Calculated properties

Experiment gives Ru2CeSi2 (I4/mmm) a = 4.197, c = 9.797 Å (body-centred tetragonal ThCr2Si2 type, diffraction). According to revTPSS, Ru2CeSi2 (I4/mmm, no. 139) has an a of 4.160 angstrom and a length of lattice vector c of 9.605 angstrom.

In the lab, AuAgTe4 (P2/c) shows b = 4.478 Å (X-ray structure refinement, on the paper's own axes). At the BEEF-vdW level, sylvanite (AuAgTe4) shows an a of 9.190 angstrom, a unit-cell edge length b of 4.690 angstrom, a length of lattice vector c of 10.357 angstrom and a unit-cell angle β of 123.72 °.

In the lab, ScRu (Pm-3m) shows a = 3.203 Å (diffraction). At the rVV10 level, B2 ScRu (Pm-3m) shows an a of 3.228 angstrom.

Measurements on Cu3SbSe3 (Pnma) find a = 7.981, b = 10.604, c = 6.834 Å (powder, X-ray diffraction, on the paper's own axes). According to r2SCAN0, bytízite (Cu3SbSe3) has an a of 8.026 angstrom, a unit-cell edge length b of 10.608 angstrom and a length of lattice vector c of 6.894 angstrom.

Experimentally, TiBr4 (Pa-3) has a = 11.3 Å (cubic, X-ray diffraction). At the vdW-DF3-opt2 level, cubic TiBr4 shows an a of 11.025 angstrom.

In experiments on TbPO4 (I41/amd), a = 6.932, c = 6.061 Å (xenotime, single crystal, single-crystal X-ray diffraction). According to revTPSS, tetragonal TbPO4 has an a of 6.953 angstrom and a length of lattice vector c of 6.043 angstrom.

As measured, LaScO3 (Pnma) has a = 5.791, b = 8.095, c = 5.68 Å (diffraction, on the paper's own axes). According to PBE, orthorhombic LaScO3 (Pnma) has an a of 5.834 angstrom, a unit-cell edge length b of 8.142 angstrom and a length of lattice vector c of 5.696 angstrom.

At the PBE0 level, beryllonite (NaBePO4) (P21/c) shows an a of 8.146 angstrom, a unit-cell edge length b of 7.825 angstrom, a length of lattice vector c of 16.370 angstrom and a unit-cell angle β of 119.77 °.

In experiments on EuLi2GeS4 (I-42m), a = 6.545, c = 7.696 Å. At the r2SCAN+D3 level, EuLi2GeS4 (I-42m, no. 121) shows an a of 6.498 angstrom and a length of lattice vector c of 7.601 angstrom.

Measurements on GaCr2C (P63/mmc) find a = 2.898, c = 12.651 Å (Cr2AlC type). At the PBE0 level, GaCr2C (P6_3/mmc, no. 194) shows an a of 2.968 angstrom and a length of lattice vector c of 12.711 angstrom.

As measured, LuC2 (I4/mmm) has a = 3.563, c = 5.964 Å (diffraction). According to r2SCANh, CaC2-type LuC2 (I4/mmm) has an a of 3.565 angstrom and a length of lattice vector c of 6.017 angstrom.

As measured, AgGdGe (P-62m) has a = 7.154, c = 4.237 Å (single crystal, single-crystal X-ray diffraction). According to r2SCAN+D3, AgGdGe (P-62m, no. 189) has an a of 7.138 angstrom and a length of lattice vector c of 4.217 angstrom.